orthorhombic Ca2PdIrIn (No. 59), Pmmn configuration, 100% heteroatomic pairs / DFT (r2SCAN) / lattice constant a: 4.359 Å / lattice constant b: 5.900 Å / lattice constant c: 17.47 Å / density: 7.297 g/cm³ / mean distance to the nearest neighbour: 2.819 Å
monoclinic C5H11NO2 (No. 14), under an applied pressure of 6 GPa / r²SCAN+D3(BJ) / volume: 6 Å³/atom [lab value: C5H11NO2 (P21/c) at ambient pressure: volume = 8.79 Å³/atom (100 K, diffraction)]
tetragonal Zr2FeIr2CoAl2 (No. 115) / MACE-MPA-0 (machine-learned potential) / elastic constant C44: 99.71 GPa / Poisson's ratio (Hill average): 0.319 / longitudinal speed of sound in a polycrystal: 5.200 km/s / transverse speed of sound in a polycrystal: 2.681 km/s / elastic Debye temperature: 361.1 K
RbKGeF6 (P312) / DFT (r2SCAN) / bulk modulus: 21 GPa
Ga2Al2NAs3 (Cm) / PET-OMat-S (machine-learned potential) / volume: 20 Å³/atom
UIr (P21/c), +1.5% uniaxial strain along [010] / optPBE-vdW / magnetic moment: 0.7 μB/atom [lab value: unstrained UIr (P21/c): saturation moment per atom = 0.25 μB (2 K, magnetisation along the easy axis)]
trigonal Rh2Ga2Sn (No. 164) / rev-vdW-DF2 / density of states within about 0.2 eV of the Fermi level: 0.576 states/eV per atom
tetragonal Ru2CoPt4Cu (No. 123) / rVV10 / elastic constant C13: 167.8 GPa / elastic constant C33: 313.5 GPa / elastic constant C44: 110.5 GPa / largest spin moment on one atom: 1.959 μB / magnetocrystalline anisotropy (positive for an easy axis): -0.267 meV/atom / magnetocrystalline anisotropy per volume (positive for an easy axis): -2.907 MJ/m³
CdCo2AsP (I4mm) / HISS (remark: doubtful) / volume: 14 Å³/atom
monoclinic LiTl2CoF6 (No. 15) / PBE+U / calculated gap between filled and empty bands at the mesh's k-points, which can be wider than the band gap (0 if under 0.1 eV): 1.33 eV
Y2CoMnO6 (R-3) / WC / density of states within about 0.2 eV of the Fermi level: 0.202 states/eV per atom / spin polarisation near the Fermi level: 89.76 % / largest spin moment on one atom: 2.883 μB
SrRu2GeAs (Cm) / DFT (LDA) (remark: doubtful: it includes the strain energy of another functional's geometry) / energy relative to the I4mm order: 5.311 meV/atom
cubic NbIr2 (No. 227) / rSCAN (remark: doubtful: it includes the strain energy of another functional's geometry) / formation energy: -0.2 eV/atom
CaLi2Ga (Fm-3m) / DFT (r2SCAN) / density: 2.602 g/cm³ / mean distance to the nearest neighbour: 2.949 Å / lattice constant a: 6.809 Å / mean distance from the Li site to its 10 nearest neighbours: 3.040 Å
monoclinic AuSbTe (No. 15) / PET-OMAD-S (machine-learned potential) (remark: doubtful: it relaxed to a cell whose proportions differ from the given one's by over 8%) / bulk modulus: 38 GPa
rhombohedral NaInSe2 (No. 166) / DFT (LDA) / calculated band gap: 0.9 eV